Simulation summary

At the r2SCAN meta-GGA level, LuAlNb2O8 (Cm) (using the LuGaNb2O8 cell parameters) shows a lowest optical phonon at the zone centre (negative if imaginary) of 88.00 cm⁻¹, a mean electronic relative permittivity of 4.001 and a long-wavelength refractive index (mean over directions) of 2.000.
At the r2SCAN meta-GGA level, ordered In0.75Ga0.25P0.75Sb0.25 (R3m) shows a hole mass (harmonic mean over directions) of 0.131 m_e.
At the MS1 level, BaAg2SiSe4 (I-42m) shows a volume of 27 Å³/atom.
At the HSEsol level, YAg2Zn2 (I4/mmm) (+1.2% biaxial strain in the (110) plane) shows a volume of 19 Å³/atom.
At the r2SCAN meta-GGA level, Na2YInO4 (P2/m) shows a mean electron mass of 0.34 m_e.
According to HSE06 hybrid DFT, AgIrS2 (R3m) (using the KIrS2 cell parameters) has a calculated smallest direct gap of 1.306 eV.
In experiments on unstrained NbS (P63/mmc), the volume is 15.42 Å³/atom (diffraction). According to DFT-LDA, NiAs-type NbS (uniaxial [1-100] strain of -1%) has a volume of 15 Å³/atom.
According to DD-r2SCANH, InNbO4 (Pnc2) ((001)-plane biaxial strain: -1.2%) has a calculated smallest direct gap of 5.792 eV.
According to MACE-MPA-0 (machine-learned potential), CrIr3 (Pm-3m) (+1% uniaxial strain along [111]) (remark: without LO-TO splitting) has a top optical phonon of 181 cm-1.
According to MS2, SrPbCu2As2 (P-3m1) (remark: doubtful: it includes the strain energy of another functional's geometry) has an energy of formation of -0.4 eV/atom.
According to HSEsol, Ba2SnGe (Amm2) (+2.25% biaxial strain in the (001) plane, other dimensions held) has a calculated band gap of 0.0 eV.
At the DFT (PBEsol) level, ZnCd2Al3Bi3Te3 (Cm) shows a volume of 32 Å³/atom.
At the MS0 level, orthorhombic MgSiN2 (Pna21) (+1.6% biaxial strain in the (001) plane) shows an energy relative to the unstrained cell of 6.409 meV/atom and a mean in-plane stress, positive in tension of 6.406 GPa.
At the rVV10 level, As2SSe2 (R-3m) ((0001)-plane biaxial strain: -1.5%) shows a calculated smallest direct gap of 0.397 eV.
According to AM05, SnGe2Se6 (C2/c) has an energy of formation of -0.2 eV/atom.
At the AM05 level, MgZn2S3 (Imm2) (on the lattice of MgZn2Se3) shows a calculated smallest direct gap of 1.889 eV.
According to DFT (PBEsol), YLuCo2C2 (Fmmm) has an energy of formation of -0.4 eV/atom.
According to DFT (PBEsol), InSnF5 (Immm) (remark: without LO-TO splitting) has a top optical phonon of 556 cm-1.
At the SevenNet-l3i5 (machine-learned potential) level, NbVW (I4mm) shows a lowest optical phonon at the zone centre (negative if imaginary) of 126.6 cm⁻¹.
According to HSE06 hybrid DFT, ordered Ga0.5Al0.5BP2 (Amm2) ((001)-plane biaxial strain: -1%) has a calculated smallest direct gap of 1.432 eV, an energy relative to the unstrained cell of 2.308 meV/atom and a mean in-plane stress, positive in tension of -2.385 GPa.
At the MACE-MPA-0+D3(BJ) (machine-learned potential) level, MgZn5Se6 (P3m1) shows a lowest optical phonon at the zone centre (negative if imaginary) of 27.99 cm⁻¹.
At the vdW-DF2 level, WRu (Pmma) shows a volume of 16 Å³/atom.
At the MACE-MPA-0 (machine-learned potential) level, NbNi4 (I4/m) shows a bulk modulus of 208 GPa.
As measured, unstrained CsO (Immm) has a highest zone-centre phonon of 742.5 cm⁻¹ (powder, Raman). According to DFT (PBEsol), CsO (Cmce) (+2.25% strain along the [010] axis, no transverse cell relaxation) (remark: without LO-TO splitting) has a top optical phonon of 833 cm-1.
According to HSE06 hybrid DFT, ordered In0.6Ga0.4As (Imm2) has a calculated band gap of 0.6 eV.
At the BEEF-vdW level, open-framework Si (Si24) (uniaxial [010] strain of -0.8%) shows an energy relative to the unstrained cell of 0.802 meV/atom and a uniaxial stress, positive in tension of -1.435 GPa.
According to DFT (PBEsol), Nb5Fe (P4/mmm) (+1.6% (001) biaxial strain, out-of-plane dimension fixed) has a calculated band gap of 0.0 eV.
At the r2SCAN meta-GGA level, Co2GaAl (P4/mmm) shows a density of states within about 0.2 eV of the Fermi level of 0.504 states/eV per atom, a mean Fermi velocity of 2.479 10⁵ m/s, a shear modulus (Hill average) of 108.3 GPa, a Young's modulus (Hill average) of 275.4 GPa, an elastic constant C11 of 291.4 GPa and an elastic constant C12 of 157.2 GPa.
According to HSE06 hybrid DFT, Ca2LaNbO6 (I4/m) has a volume of 14 Å³/atom.
At the DFT (PBEsol) level, CdCN2 (R-3m) (+1.5% biaxial strain in the (11-20) plane) shows a lowest optical phonon at the zone centre (negative if imaginary) of 168.0 cm⁻¹, a mean lattice thermal conductivity at 300 K of 5.452 W/(m K), a lattice thermal conductivity across the c axis at 300 K of 4.282 W/(m K), a lattice thermal conductivity along the c axis at 300 K of 7.790 W/(m K) and a mean lattice thermal conductivity at 300 K with a single isotope of each element of 5.485 W/(m K).
According to AM05, Ca2AlNbO6 (Fm-3m) has a highest zone-centre vibration of the computed cell of 888.5 cm⁻¹, a Poisson's ratio (Hill average) of 0.255, a longitudinal speed of sound in a polycrystal of 8.623 km/s, a transverse speed of sound in a polycrystal of 4.948 km/s and an elastic Debye temperature of 730.2 K.
At the DFT (PBEsol) level, Cs2MgH4 (I4/mmm) (+1.6% strain along the [100] axis, no transverse cell relaxation) shows a lowest optical phonon at the zone centre (negative if imaginary) of 61.52 cm⁻¹.